DFT results

[PBEsol] AlMgS4Sc (space group Imma, orthorhombic): ΔEf = -1.51 eV per atom
[MS2] InO2Pd (space group P6_3/mmc, hexagonal): calculated band gap = 0.00 eV
[BEEF-vdW] SrZnO2 (space group P3121), on the lattice of BaZnO2: calculated min. direct gap = 1.991 eV; vs lab value: SrZnO2 (Pnma): band gap = 3.95 eV (nanostructure, optical absorption edge)
[HSE06+BSE] CsNO3 (space group Pmmn, orthorhombic), under biaxial strain of +2% in the (100) plane, other dimensions fixed: lowest direct exciton binding energy = 4.208 eV
[LDA] ClI3Rb2Zn (space group Immm, orthorhombic): ΔEf = -1.58 eV per atom
[r2SCAN] AlGa4InSb6 (space group P3m1, trigonal), -4.5% uniaxial deformation along [11-20], cell otherwise fixed: energy relative to the unstrained structure = 20.25 meV/atom, uniaxial tensile stress (negative in compression) = -5.014 GPa
[SCAN0] ClIRb (space group P-1, triclinic): calculated band gap = 3.87 eV
[PBEsol] tetragonal Cu2HgI4, -3% uniaxial deformation along [001] (remark: without LO-TO splitting): highest phonon wavenumber at q = 0 (without LO–TO splitting) = 147 cm⁻¹